With DFT (r2SCAN), we obtain for CoMn3Sc2 (C2/m, monoclinic) a bulk modulus of 84 GPa.
Calculations on Pd2NbYSe5 (P21/c, monoclinic) with r2SCAN+rVV10 yield a density of 6.68 g/cm³, an energy above competing phases of 74 meV/atom, a cohesive energy of 4.74 eV/atom and a states at Fermi level of 0.22 per eV per atom.
Calculations on Sn2HgAs2(01-13) surface (P-3m1, trigonal) with r2SCAN+rVV10 yield a surface energy of 0.5 J/m2.
With DFT (r2SCAN), we obtain for cotunnite titania a shear modulus of 59 GPa and a Young's modulus of 159 GPa. Experiment gives TiO2 (P42/mnm) a Young's modulus of 285.1 GPa (Hill average of measured elastic constants). Experiment gives TiO2 (rutile, P42/mnm) a shear modulus of 111 GPa.
With DFT (r2SCAN), we obtain for IrNi3O6 (R3, rhombohedral) a volume of 10 Å³/atom.
Calculations on Fe2SrSiO5 (P-1, triclinic) with r2SCAN+U yield a density of 4.45 g/cm³ and an energy above competing phases of 85 meV/atom.
Calculations on Cu4SrAs2(0001) surface (R-3m, rhombohedral) with DFT (r2SCAN) yield a work function of 2.4 eV.
Calculations on TcSn2O6 (Pbcn, orthorhombic) with DFT (r2SCAN) yield an energy of formation of -1.8 eV/atom.
Calculations on SnCa2S4 (Pmn21, orthorhombic) with r2SCAN+rVV10 yield an energy of formation of -1.5 eV/atom.
With DFT (r2SCAN), we obtain for Tc2W2H3 (Pbam, orthorhombic) a bulk modulus of 315 GPa.
With DFT (r2SCAN), we obtain for CrAlZn3N4 (R3m, rhombohedral) (remark: the magnetic order is undecided) a largest atomic moment of 1.89 μB, a magnetisation of 0.32 T, a size of the spin polarisation at Fermi level of 33 % and a lead of parallel spins over the best other order of 0.0 meV per magnetic atom.
With r2SCAN+rVV10, we obtain for AlLa2Se5 (P21/c, monoclinic) a net moment of 0.0 μB/atom.
With r2SCAN+rVV10, we obtain for zinc-blende gallium bismuthide an energy of formation of 0.0 eV/atom.
Calculations on RhInSb2 (Cmce) with r2SCAN+rVV10 yield a density of 8.75 g/cm³, an energy above competing phases of 153 meV/atom, a cohesive energy of 3.79 eV/atom and a states at Fermi level of 0.31 per eV per atom.
With DFT (r2SCAN), we obtain for the (10-10) surface of Be4SiP4 (P63mc) a surface energy of 0.3 J/m2.
Calculations on Cs2SnI4Cl2 (C2/m) with hybrid DFT (HSE06) yield a calculated least direct gap of 1.60 eV.
Calculations on MnTlO3 (Pnma, orthorhombic) with DFT (r2SCAN) yield a net moment of 0.8 μB/atom.
With DFT (r2SCAN), we obtain for Sn2MgY3 (P21/m, monoclinic) a density of 5.34 g/cm³, an energy above competing phases of 73 meV/atom, a cohesive energy of 4.11 eV/atom and a states at Fermi level of 0.57 per eV per atom.
With DFT (r2SCAN), we obtain for CaN2 (calcium diazenide) (Cmcm, orthorhombic) a density of 2.63 g/cm³, a cohesive energy of 4.50 eV/atom and a states at Fermi level of 0.26 per eV per atom.
Calculations on Li4O(O2) (Fddd) with DFT (r2SCAN) yield a net moment of 0.0 μB/atom.
With DFT (r2SCAN), we obtain for SnGa2Fe (Pccn, orthorhombic) a volume of 17 Å³/atom.
With LDA+U, we obtain for FeGaO3 (gallium ferrite) (C2/m, monoclinic) a twist of the spin spiral, by the generalised Bloch theorem of 320 ° per nm.
Calculations on PtSr3N2S2 (P21/c, monoclinic) with DFT (r2SCAN) yield a density of 4.89 g/cm³, an energy above competing phases of 73 meV/atom, a cohesive energy of 4.79 eV/atom and a states at Fermi level of 0.15 per eV per atom.
With r2SCAN+rVV10, we obtain for Hf6AlP2 (P4/ncc) a net moment of 0.0 μB/atom.